Calculated properties

Compound; Space group; Case; Functional; Remark; Result; experiment
Ta2NiIrPt2Zn2; C222; +1.6% biaxial strain in the (001) plane; SOGGA; -; V/N 14.6 Å^3/atom; -
NaGaSTe; P-3m1; -; r2SCAN+D3(BJ); -; "density 4.006 g/cm3; mean nearest-neighbor separation 2.690 Å; unit-cell parameter a 3.526 Å; cell parameter along the c axis 19.43 Å; average Na-site bond length (4 nearest neighbors) 3.088 Å"; -
Cd3HgS3Se; R3m; -; MS-B86bl; -; V/N 27.0 Å^3/atom; -
Si2CGe; P3m1; +2.4% biaxial strain in the (0001) plane; AM05; -; computed bandgap 0.00 eV; -
RuAsSe; P21/c; -; r2SCAN; -; "unit-cell parameter a 6.104 Å; cell length b 6.088 Å; cell parameter along the c axis 6.173 Å; density 7.989 g/cm3; mean nearest-neighbor separation 2.448 Å; lattice parameter β (conventional cell) 112.5 deg"; density 8.11 g/cm³ (arsenopyrite type, 298 K, X-ray density)
NbTi3C4; Pmmm; -; LDA; doubtful: it includes the strain energy of another functional's geometry; formation energy from the elements -0.93 eV/atom; -
CsLiZnO2; I-4m2; -; rSCAN; doubtful; harmonic mean of the directional hole effective masses 2.618 m_e; -
Ba3Fe2PbO9; P-3m1; -; PET-OMat-S (machine-learned potential); not the ground state; V/N 14.1 Å^3/atom; -
Hf4Ta4Se3S; I4mm; -; HSE06+D3(BJ); -; DOS near E_F (about ±0.4 eV) 0.374 states/eV per atom; -
CaClI; C2/m; at 1.5 GPa; HSE06+D3; -; lowest Γ-point phonon frequency excluding acoustic modes (imaginary reported as negative) 42.47 cm^-1; -
zinc aluminate spinel; Fd-3m; -1.5% uniaxial strain along [111]; r2SCAN; -; "unit-cell parameter a 8.057 Å; density 4.658 g/cm3; mean nearest-neighbor separation 1.910 Å; shortest center-to-vertex distance in the Zn coordination polyhedron 1.932 Å; distance from Zn to its farthest first-shell neighbor 1.944 Å; avg. transverse strain ε_T 0.335 %"; "unstrained ZnAl2O4 (Fd-3m): a = 8.091 Å (diffraction); unstrained ZnAl2O4 (gahnite, Fd-3m): density 4.55 g/cm³"
LaPbSbO6; P312; +2% biaxial strain in the (11-20) plane, other dimensions held; HSE06+BSE; -; BSE refractive index at 589 nm 2.125; -
ordered Ba0.5Sr0.5O2; Amm2; -; r2SCAN; doubtful: the cell and its end members may not have kept one structure; energy of mixing ΔE_mix (reference states: SrO2 and BaO2, both in space group Cmcm) 31.92 meV/atom; -
Ba3GeS4O; R3m; -; HSE06; -; computed minimum direct band gap 3.651 eV; Ba3GeS4O (orthorhombic antiperovskite-type, Pca21): band gap 3.63 eV (powder, diffuse reflectance spectroscopy)
zinc-blende SnC; F-43m; -; HSE06; doubtful: it includes the strain energy of another functional's geometry; alloy formation energy referenced to the Fd-3m phases of carbon and tin 772.1 meV/atom; -
ordered Si0.5Sn0.5; P63mc; -; GFN1-xTB (tight binding); -; lowest Γ-point phonon frequency excluding acoustic modes (imaginary reported as negative) 26.23 cm^-1; -
TaRh2Ni; P4/mmm; -; PBEsol; -; lowest Γ-point phonon frequency excluding acoustic modes (imaginary reported as negative) 127.6 cm^-1; -
TaNi6Sn; P4/mmm; -; r2SCAN; -; "density 11.02 g/cm3; mean nearest-neighbor separation 2.555 Å; unit-cell parameter a 3.665 Å; cell parameter along the c axis 7.315 Å; average Sn-site bond length (12 nearest neighbors) 2.621 Å"; -
MoV2B6; P6/mmm; -; PET-OMAD-S (machine-learned potential); -; "VRH shear modulus G 186.6 GPa; E_VRH 452.3 GPa; single-crystal elastic constant C11 571.2 GPa; single-crystal elastic constant C12 95.75 GPa; single-crystal elastic constant C13 180.8 GPa; single-crystal elastic constant C33 334.0 GPa"; -
TiAgAl3; P3m1; on the lattice of TiCuAl3; PBEsol; -; bulk resistivity × MFP, c direction 7.518 10⁻¹⁶ Ω m²; -
ordered Cd0.6Hg0.4Se; I-4m2; -; r2SCAN; -; lowest Γ-point phonon frequency excluding acoustic modes (imaginary reported as negative) 17.16 cm^-1; -
Ca2PtN2; I4/mmm; -; r2SCAN-L; -; formation energy from the elements -0.84 eV/atom; -
Ca3BrCl5; Amm2; -; r2SCAN; doubtful; harmonic mean of the directional hole effective masses 3.265 m_e; -
MgCd2Zn2O5; R3m; +2% biaxial strain in the (10-10) plane, other dimensions held; SevenNet-0+D3(BJ) (machine-learned potential); -; lowest Γ-point phonon frequency excluding acoustic modes (imaginary reported as negative) 38.90 cm^-1; -
CdMgZnTe3; Cm; -; SevenNet-0 (machine-learned potential); -; energy of mixing ΔE_mix (reference states: CdZn2Te3 and CdMg2Te3, both in space group Imm2) 0.536 meV/atom; -
TaCoIr2; I-4m2; -; r2SCAN; without LO-TO splitting; highest Γ-point phonon frequency 197 cm^-1; -
BaCdGaGe2; I-4m2; -; r2SCAN+SOC; -; V/N 24.3 Å^3/atom; -
antiperovskite Ni3InN; -; -; AM05+U; -; V/N 11.1 Å^3/atom; -
SrAg2PbCl6; R-3; -; PBEsol; without LO-TO splitting; highest Γ-point phonon frequency 227 cm^-1; -
CdHOBr; P63mc; -; PET-OMAD-S (machine-learned potential); without LO-TO splitting; highest Γ-point phonon frequency 3545 cm^-1; -
Re2FeSn3; Cmmm; -; HSE06; doubtful; formation energy from the elements 0.20 eV/atom; -
LaSbO3; R3m; -; HSE06+BSE; doubtful; "lowest direct exciton binding energy 0.559 eV; first bright exciton energy E_X 4.209 eV; BSE refractive index at 589 nm 2.071"; -